| compound | symmetry | system | functional | result | experimental value |
|---|---|---|---|---|---|
| TiVC | Cm | - | OFR2 | D(E) averaged from about 0.2 eV below to about 0.2 eV above EF 0.834 states/eV per atom | - |
| monoclinic Ta3VC2 | Pm, no. 6 | lattice fixed to that of Ta3NbC2 | DFT (r2SCAN) | D(E) averaged from about 0.2 eV below to about 0.2 eV above EF 0.323 states/eV per atom; isotropically averaged Drude plasma energy 3.093 eV; directionally averaged resistivity–mean free path product 23.16 10⁻¹⁶ Ω m² | - |
| cubic PtIn2 | Fm-3m, no. 225 | - | WC | D(E) averaged from about 0.2 eV below to about 0.2 eV above EF 0.379 states/eV per atom; mean Fermi velocity ⟨vF⟩ 11.42 10⁵ m/s | - |
| rhombohedral NbZrSnSe6 | R3, no. 146 | - | optB86b-vdW | D(E) averaged from about 0.2 eV below to about 0.2 eV above EF 0.306 states/eV per atom | - |
| hexagonal Nb4C2PS | P-6m2, no. 187 | - | optB88-vdW | D(E) averaged from about 0.2 eV below to about 0.2 eV above EF 0.417 states/eV per atom | - |
| Ca2Rh3As | R-3m | -0.5% biaxial strain in the (0001) plane | mBEEF | D(E) averaged from about 0.2 eV below to about 0.2 eV above EF 0.471 states/eV per atom; elastic strain energy 0.746 meV/atom; mean in-plane normal stress in the tension-positive convention -1.139 GPa | - |
| monoclinic GeNbSi2C3Sn | Cm, no. 8 | - | DFT (LDA) | D(E) averaged from about 0.2 eV below to about 0.2 eV above EF 0.420 states/eV per atom | - |
| TaO | R-3m | at 8 GPa | hybrid DFT (HSE06) | D(E) averaged from about 0.2 eV below to about 0.2 eV above EF 0.351 states/eV per atom; mean Fermi velocity ⟨vF⟩ 9.536 10⁵ m/s | - |
| Cu2Sb-type MnAlGe | P4/nmm, no. 129 | at a pressure of 10 GPa | DFT-PBEsol | D(E) averaged from about 0.2 eV below to about 0.2 eV above EF 0.531 states/eV per atom; spin polarisation of the electronic states near the Fermi level -53.18 %; largest on-site spin moment 1.728 μB | MnAlGe (P4/nmm) at ambient pressure: ordered moment 1.4 μB (powder, for Mn, neutron diffraction) |
| tetragonal VZrCN | I4_1md, no. 109 | - | rSCAN | D(E) averaged from about 0.2 eV below to about 0.2 eV above EF 0.574 states/eV per atom | - |
| Hf2RuNi | P4/mmm | - | DFT-PBEsol | D(E) averaged from about 0.2 eV below to about 0.2 eV above EF 0.697 states/eV per atom; mean Fermi velocity ⟨vF⟩ 4.083 10⁵ m/s; Hill shear modulus 70.11 GPa; modulus of elasticity (Hill average) 186.7 GPa; stiffness matrix element C11 305.2 GPa; stiffness matrix element C12 125.8 GPa | - |
| tetragonal Zr5MoSi4 | P4/m, no. 83 | - | hybrid DFT (HSE06) | D(E) averaged from about 0.2 eV below to about 0.2 eV above EF 0.363 states/eV per atom | - |